DFT results

* RbAg3Te2 in C2/m: HSE06 computed band gap Eg 0.92 eV
* Ag7Al in I4/mmm, (100) face, 6.1 Å film: HSE06 computed band gap Eg 0.00 eV
* Nb3MoAl2C2 in P3m1, (11-20) face, 4.6 Å film: r2SCAN computed band gap Eg 0.00 eV
* MnCoFe3Ni3 in I4mm: HSE03 computed band gap Eg 0.00 eV
* CaAuAl2 in Cmcm, (001) face, 10.5 Å film: r2SCAN computed band gap Eg 0.00 eV
* UGe3 in Pm-3m: PBEsol+SOC computed band gap Eg 0.00 eV [observed: band gap = 0 eV (a metal, no gap)]
* Na4BaAs2 in R-3m: PBEsol+SOC computed band gap Eg 0.44 eV
* LuCuO2 in R-3m, (11-20) face, 3.4 Å film: HSE06 computed band gap Eg 3.54 eV